DFT results

We ran r2SCAN+rVV10 on AuK₃Po₂ [R3̄c, rhombohedral] and found that its static k value is 7.9.
We ran r²SCAN on O₆ScY₃ [Ia3̄, cubic] and found that its static k value is 14.5.
When CdFHO [Pmn2₁, orthorhombic] is calculated with r²SCAN, the static k value is 7.6.
When GeO₄Zr [I4₁/a, tetragonal] is calculated with r²SCAN, the static k value is 17.1.
We ran r2SCAN+rVV10 on BeGa₂Te₄ [I4̄, tetragonal] and found that its static k value is 11.3.
We ran r²SCAN on Ba₃O₈V₂ [R3̄m, rhombohedral] and found that its static k value is 19.4. Experiment gives it a static permittivity of 15.6 (polycrystal, microwave dielectric measurement).
When B₃N₆NaSr₄ [Im3̄m, cubic] is calculated with r²SCAN, the static k value is 12.1.
When C₃N₆Sc₂ [C2/m, monoclinic] is calculated with r²SCAN, the static k value is 11.0.
When LaWN3 [R3c] is calculated with r²SCAN, the static k value is 73.6.
We ran r²SCAN on NaSeTl [P4/nmm, tetragonal] and found that its static k value is 22.0.
When Bi₂HgO₄ [C2/m, monoclinic] is calculated with r2SCAN+D4, the static k value is 31.0.
We ran r²SCAN on Li₂NbO₆Sb [C2, monoclinic] and found that its static k value is 15.4.
When CsF₃Ge [P2₁/m, monoclinic] is calculated with r²SCAN, the static k value is 5.1.
When Pb₂PoTe [R3̄m, rhombohedral] is calculated with r2SCAN+rVV10, the static k value is 433.6.
We ran HSE on CaSnZn [F4̄3m, cubic] and found that its static k value is 19.7.
We ran r2SCAN+rVV10 on BaCuScTe₃ [Cmcm, orthorhombic] and found that its static k value is 19.3.
We ran r²SCAN on CsInO₂ [I4̄2d, tetragonal] and found that its static k value is 11.5.
We ran r²SCAN on Ga₂Mg₃N₄ [P3̄m1, trigonal] and found that its static k value is 20.7.
When Cu₃NaO₂ [R3̄m, rhombohedral] is calculated with r²SCAN, the static k value is 7.8.
We ran r²SCAN on Ho₂MgO₆Ti [P2₁/m, monoclinic] and found that its static k value is 31.2.
When LiGaTiO4 [Imma] is calculated with r²SCAN, the static k value is 51.1.
We ran r²SCAN on cubic Ge₂Ho₂O₇ and found that its static k value is 17.2.
We ran r²SCAN on La₁₇O₄₈Sc₁₅ [P1̄, triclinic] and found that its static k value is 33.6.
When antifluorite SiSr₂ is calculated with HSE, the static k value is 15.7.
When F₆GeRb₂ [P6₃mc, hexagonal] is calculated with r²SCAN, the static k value is 5.5.
We ran r²SCAN on In₂MgP₄Si [I4̄2m, tetragonal] and found that its static k value is 11.4.
We ran r2SCAN+rVV10 on F₂Mg [I4/m, tetragonal] and found that its static k value is 3.7. Measurements on F2Mg (P42/mnm) find a static permittivity of 5 (bulk value).
We ran r²SCAN on scheelite-type O₄RbRe and found that its static k value is 4.8.
When O₃Rb₂Sn₂ [R3̄m, rhombohedral] is calculated with HSE, the static k value is 9.7.
When O₇Se₂W [P1, triclinic] is calculated with r2SCAN+rVV10, the static k value is 27.4.
We ran HSE on β-K2CO3 [C2/c] and found that its static k value is 7.7. As measured, K2CO3 (P21/c) has a static permittivity of 5.6 (288 K, at 100 MHz).
When CsLiHfSe3 [Cmcm] is calculated with r²SCAN, the static k value is 40.1.